DFT (r2SCAN) gives AgF3 (silver(III) fluoride) (R-3c) a mass per unit volume of 4.45 g/cm³. DFT (PBE) predicts that SrSiO3 (strontium metasilicate) (Cm) has an average volume per atom of 15.3 Å3/atom. Measurements on SrSiO3 (C2/c) find a volume of 14.92 Å³/atom (293 K, diffraction). r²SCAN+U predicts that calcium iron oxide (CaFe11O16) (P1) has a mass per unit volume of 4.82 g/cm³ and an energy above the lowest-energy combination of other phases of 34 meV atom⁻¹. DFT (r2SCAN) predicts that FeCo2Rh intermetallic (Fm-3m) has a magnetic moment per atom of 1.97 μB/atom. DFT (r2SCAN) predicts that ThFe4Al8 intermetallic (I4/mmm) has a mass per unit volume of 5.70 g/cm³, an energy above the lowest-energy combination of other phases of -37 meV atom⁻¹, a crystal binding energy relative to isolated atoms of 4.46 eV/atom and a D(E_F) of 0.49 per eV per atom. hybrid DFT (HSE06) predicts that zirconium beryllium arsenide (ZrBeAs2) (P3m1) has a calculated electronic band gap of 0.00 eV. diffusion Monte Carlo on cohesion (with LDA's fixed nodes, against r²SCAN) gives O8Se3Te (Pm) a diffusion Monte Carlo correction to the cohesive energy of -0.15 eV/atom. hybrid DFT (HSE06) gives NaCu3S2 (P-3m1) an average volume per atom of 22.1 Å3/atom.